HSE06 hybrid DFT gives RhNiCsCl₆ [No. 162] (+4.5% [112̄0]/[11̄00] shear strain) a net spin moment of 0.22 μ_B/atom.
PBEsol+DMFT predicts that FeMn₂Sr₃O₉ [No. 156] has a largest screened d-shell local moment in the paramagnetic phase of 3.530 μB and a largest instantaneous d-shell magnetic moment of 3.714 μB.
r2SCAN+D4 gives Al₄CO₄ (aluminum tetraoxycarbide) [No. 36] (+1% uniaxial strain parallel to [001]) a cell volume per atom of 12.3 Å³/atom. As measured, unstrained Al4CO4 (Cmc21) has a volume of 12.46 Å³/atom (diffraction).
HSE06 hybrid DFT gives Co₇Mo [No. 187] a calculated E_gap of 0.00 eV.
r2SCAN meta-GGA gives NiPd₂CoSi₄ [No. 6] (-2% isotropic strain within the (001) plane) a cell volume per atom of 12.9 Å³/atom.
DFT (PBEsol) gives AlZn₂Cu₅ [No. 139] a lowest Γ-point phonon frequency excluding acoustic modes (imaginary reported as negative) of 130.7 cm⁻¹.
DFT (PBEsol) predicts that In₇P₅As₂ [No. 119] (remark: doubtful: the gap is so narrow that the bands may be inverted) has an electron effective mass of 0.02 m_0.
PET-OMat-S (machine-learned potential) predicts that Ga5N2P3 [R3m] has a single-crystal elastic constant C44 of 50.14 GPa, an isotropic Poisson ratio (VRH) of 0.253, a Vickers hardness predicted by an empirical model of 8.124 GPa, an isotropic aggregate V_P of 5.968 km s⁻¹, a transverse sound velocity v_t of the polycrystalline aggregate of 3.431 km s⁻¹ and a Θ_D (elastic) of 440.7 K.
DFT (PBEsol) gives KAlF₄ (potassium tetrafluoroaluminate) [No. 127] a mass per unit volume of 2.998 g cm⁻³, an average nearest-neighbour interatomic distance of 1.972 Å, a unit-cell edge length a of 5.044 Å, a c of 6.184 Å and a mean distance between the potassium site and the 8 closest atoms of 2.844 Å. Experiment gives KAlF4 (P4/mbm) a = 5.043, c = 6.164 Å (tetragonal, neutron diffraction).
GW (G0W0 from HSE06) predicts that Ba3SnO5 [P-43m] (on the lattice of Ba3GeO5) has a calculated E_gap of 3.27 eV.
HSE06 hybrid DFT predicts that Ni₂Pt₃Co₂ [No. 107] has a density of states within about 0.2 eV of the Fermi energy of 0.365 states/eV per atom, a spin polarisation in the vicinity of the Fermi level of -34.32 % and a maximum local spin moment of 2.370 μB.
MACE-MPA-0 (machine-learned potential) predicts that Sn₃NiCo₂La₃ [No. 189] (remark: without LO-TO splitting) has a highest optical phonon frequency at Γ of 166 cm⁻¹.
HSE06+D3(BJ) predicts that VSn2S2Te2Se2 [C2/m] has a calculated E_gap of 0.00 eV.
PET-OMat-S (machine-learned potential) predicts that ordered K₂CuP₀.₅Sb₀.₅ [No. 38] has an isotropic shear modulus μ (Hill approximation) of 10.02 GPa, a Hill Young's modulus E_H of 25.88 GPa, an isotropic Poisson ratio (VRH) of 0.291, an isotropic aggregate V_P of 3.364 km s⁻¹, a transverse sound velocity v_t of the polycrystalline aggregate of 1.827 km s⁻¹ and a Θ_D (elastic) of 195.0 K.
HSE06 hybrid DFT predicts that Ga₃Zn₃Cd₂ [No. 155] has a cell volume per atom of 18.6 Å³/atom.
HSE06 hybrid DFT predicts that ordered Sr₂AsCl₀.₅Br₀.₅ [No. 2] (atomic ordering with P1̄ symmetry) has a mass per unit volume of 3.929 g cm⁻³, an average nearest-neighbour interatomic distance of 3.121 Å, a unit-cell edge length a of 8.992 Å, a b-axis length of 8.991 Å and a c of 11.93 Å.
rVV10 predicts that InSbS₂ [No. 160] (+1.5% isotropic strain within the (0001) plane) has a calculated E_g^dir of 0.465 eV.
N12 gives Mg4ZnTe5 [R-3m] a reflectivity R(λ = 589 nm) of 37.86 %, a n(589 nm) of 4.122, an Im(ñ) at 589 nm of 0.543, a n(193 nm) of 1.116 and an Im(ñ) at 193 nm of 2.610.
r2SCAN meta-GGA gives Ru2PdNiSiGe3 [P1] (P1 order with 50% unlike pairs) a mass per unit volume of 8.822 g cm⁻³, an average nearest-neighbour interatomic distance of 2.420 Å, a unit-cell edge length a of 6.345 Å, a b-axis length of 6.484 Å and a c of 7.168 Å.
optB88-vdW predicts that C₂₄H₂₈N₂O₄ [No. 15] (remark: doubtful) has a hole effective mass (harmonic mean over directions) of 4.141 m_0.
r2SCAN+rVV10 predicts that SrCaMn8As4 [P2/m] (remark: doubtful: it includes the strain energy of another functional's geometry) has an E_f of -0.42 eV atom⁻¹.
r2SCANh predicts that Pb2SnSTeSe [Cm] has a calculated E_g^dir of 0.993 eV.
evGW0@PBEsol predicts that double perovskite PtZnLa₂O₆ has a calculated E_g^dir of 3.416 eV.
BEEF-vdW gives ordered Mg₀.₂₅Cd₀.₂₅Hg₀.₅Te [No. 119] a density of states within about 0.2 eV of the Fermi energy of 0.473 states/eV per atom.
DFT (PBEsol) predicts that Nb₂GeAs₃ [No. 115] has an E_f of -0.48 eV atom⁻¹.
r2SCAN meta-GGA predicts that NdGaO3 [Pm-3m] has an E_f of -2.75 eV atom⁻¹.
HSE06 hybrid DFT predicts that Zn₄BeMgS₆ [No. 8] has an electron effective mass of 0.24 m_0.
DFT (PBEsol) predicts that Sc5SiS4 [I4/m] has an E_f of -1.79 eV atom⁻¹.
r2SCAN meta-GGA predicts that Sn₂Si₄C₃Ge₃ [No. 25] (-1% isotropic strain within the (010) plane) has a cell volume per atom of 17.0 Å³/atom.
HSE06 hybrid DFT gives ordered In₀.₂₅Ga₀.₇₅P₀.₂₅As₀.₇₅ [No. 25] a calculated E_g^dir of 1.199 eV.
MACE-MPA-0 (machine-learned potential) gives Zr3Si5C8 [P3m1] (remark: without LO-TO splitting) a highest optical phonon frequency at Γ of 732 cm⁻¹.
HSE06 hybrid DFT gives W4CuAgGa2 [Pm] (+1.5% biaxial strain in the (001) plane) a calculated E_gap of 0.00 eV.